Computed values

According to PBEsol, ordered Ge₁.₅Si₁.₅N₄ in Cc has a minimum first-shell coordination distance d_min of N of 1.737 Å and a longest N bond length in the first coordination shell of 1.864 Å. At the r2SCAN+D3(BJ) level, Ca₂Pb in Fm-3m (remark: doubtful: it includes the strain energy of another functional's geometry) shows an E_f of -0.72 eV atom⁻¹. Experiment gives Ca2Pb (Pnma) a formation enthalpy of -215.6 kJ/mol. According to PET-OMAD-S+D3(BJ) (machine-learned potential), ordered InSe₀.₇₅S₀.₂₅ in P-6m2 has an E_f of -0.46 eV atom⁻¹. At the HSE06@PBE level, Li₂O₇SrTa₂ in I4/mmm shows a theoretical band gap of 4.00 eV. Experimentally, it has a band gap of 3.9 eV (powder, diffuse reflectance).